tetragonal MgTaN2 [I41/amd], N-site O, 1 in 16 / r2SCAN / energy of substitution -2.16 eV
orthorhombic WTi2IrO8 [Cmm2] / PBEsol+DMFT / maximum dynamically screened moment of a d shell in the paramagnetic state 0.083 μ_B / maximum instantaneous local moment of a d shell 1.188 μ_B
orthorhombic TiMo2Ge6 [C222], neutral Ti antisite on the Ge site (next to 5 Ge, 2 Mo and 3 Ti), 36-atom cell / HSE06 / N(E) within ~0.4 eV of EF 0.277 states/eV per atom
orthorhombic InAl4As3Sb2 [Imm2], (010) facet, 4.2 Å film / HSE12s / electron affinity 3.54 eV
orthorhombic YCuO3 [Pbcm], (010) facet, 6.1 Å film / r2SCAN / VBM depth below vacuum 5.62 eV
monoclinic Bi2Te2Se [C2/m] / PET-OMAD-S+D3(BJ) (machine-learned potential) / incompressibility 44 GPa; vs measured: Bi2Te2Se (alloy, R-3m): bulk modulus 38.3 GPa (synchrotron powder diffraction)
KLiSe [P4/nmm] / PBEsol / arithmetic mean of the Voigt and Reuss shear moduli 16.24 GPa / isotropic Young's modulus in the Voigt–Reuss–Hill (VRH) scheme 40.39 GPa / c11 53.08 GPa / c12 10.18 GPa / c13 17.59 GPa / c33 39.69 GPa
tetragonal MgAg2TiSe4 [I-4] / optB86b-vdW (remark: doubtful: it includes the strain energy of another functional's geometry) / formation enthalpy -0.67 eV atom⁻¹
hexagonal Rb2KAs [P63/mmc] / SevenNet-0 (machine-learned potential) (remark: without LO-TO splitting) / highest phonon wavenumber at q = 0 (without LO–TO splitting) 105 cm⁻¹
tetragonal RhAg8 [I4/mmm] / PBEsol / incompressibility 132 GPa
Ni2Si [P4/nmm], (100) surface, 15.3 Å film / PBEsol / surface formation energy 2.12 J m-2
tetragonal V2MnRu3 [P4/mmm], (110) facet, 8.5 Å film / r2SCAN (remark: not the ground state; doubtful) / work function 4.77 eV
YTi2Co2 [I4/mmm], Cu substituting for Co, 1 in 10 / r2SCAN / N(E) within ~0.4 eV of EF 0.753 states/eV per atom
orthorhombic silicon mononitride [Pnnm] / HSE06 / median optical transition energy E_med 9.667 eV
BaScZn2 [P4/mmm] / PBEsol / softest optical mode frequency at q = 0 (negative if unstable) 74.40 cm⁻¹
orthorhombic Mg3Au2In [Pmc21], (110) facet, 7.9 Å film / PBEsol / surface formation energy 1.06 J m-2
clinopyroxene magnesium metagermanate, Mg-site Pb (site 1 of 2), 25% Pb / MS0 / calculated largest energy gap near the Fermi level 2.773 eV / calculated ε(lowest unoccupied) − ε(highest occupied) 2.773 eV; vs measured: undoped MgGeO3 (Pbca): optical gap 5.68 eV (polycrystal, 295 K, diffuse reflectance)
pyrite palladium pernitride [Pa-3], (110) facet, 3.4 Å film / PBEsol (remark: doubtful: a label or description may not fit the structure that was computed) / surface formation energy 0.11 J m-2
tetragonal TiAl2 [I41/amd], Al-site W (next to 8 Al and 4 Ti), 1 in 16 / r2SCAN / length of lattice vector a 3.962 Å / lattice parameter c 24.05 Å / average distance from the dopant site to its 12 nearest neighbors 2.779 Å / relative change in volume per atom 0.165 %
rhombohedral Pb2Sn2SeTe3 [R-3m] / r2SCAN / formation enthalpy -0.41 eV atom⁻¹
tetragonal Au5Ag4 [I4/mmm], (100) facet, 17.3 Å film / HSE12s / calculated band gap Eg 0.00 eV
CoAg3Al3 [R3m] / MACE-MPA-0 (machine-learned potential) / c44 27.75 GPa / Poisson's ratio νH in the Hill approximation 0.357 / longitudinal sound speed in the polycrystalline material 4.386 km s⁻¹ / polycrystalline transverse sound velocity 2.071 km s⁻¹ / Debye temperature derived from elastic moduli 276.2 K
Nb2Mo6CN7 [P3m1] / PET-OMat-S (machine-learned potential) / arithmetic mean of the Voigt and Reuss shear moduli 219.0 GPa / isotropic Young's modulus in the Voigt–Reuss–Hill (VRH) scheme 541.2 GPa / c11 581.7 GPa / c12 208.7 GPa / c13 186.2 GPa / c33 763.2 GPa
tetragonal Y5Cu4Ga [P4/mmm], Ga-site Ge, 1 in 4 / r2SCAN / energy of substitution -0.18 eV
Fe3Si [P63/mmc] / PBEsol / length of lattice vector a 4.908 Å / lattice parameter c 4.064 Å / calculated density 7.664 g/cc / ⟨dNN⟩ 2.450 Å / shortest nearest-neighbor distance 2.449 Å; vs measured: Fe3Si (D0_3, Fm-3m): density 7.182 g/cm³ (X-ray)
anti-ThCr2Si2-type La2BiO2, neutral O monovacancy, 25-atom cell / WC / N(E) within ~0.4 eV of EF 0.298 states/eV per atom
triclinic Mo2V2S5Se3 [P1] / LDA / N(E) within ~0.4 eV of EF 0.580 states/eV per atom
AuAlSe2 [I-42d] / GW (G0W0@HSE06) / calculated band gap Eg 1.40 eV
NbIr2Rh [P4/mmm], Mo substituting for Nb, 1 in 8 / HSE06 / N(E) within ~0.4 eV of EF 0.310 states/eV per atom
trigonal palladium silicide [P31m], Pd-site Au (4-fold site), 1 in 18 / r2SCAN+rVV10 / N(E) within ~0.4 eV of EF 0.170 states/eV per atom
hexagonal Mo3VTe8 [P-6m2], neutral Mo monovacancy (site 1 of 2), 36-atom cell, from the pure elements / LDA (remark: doubtful: it includes the strain energy of another functional's geometry) / defect formation enthalpy ΔHf 3.48 eV
tetragonal Zr3Te [P4/mmm] / SevenNet-0 (machine-learned potential) / softest optical mode frequency at q = 0 (negative if unstable) 104.6 cm⁻¹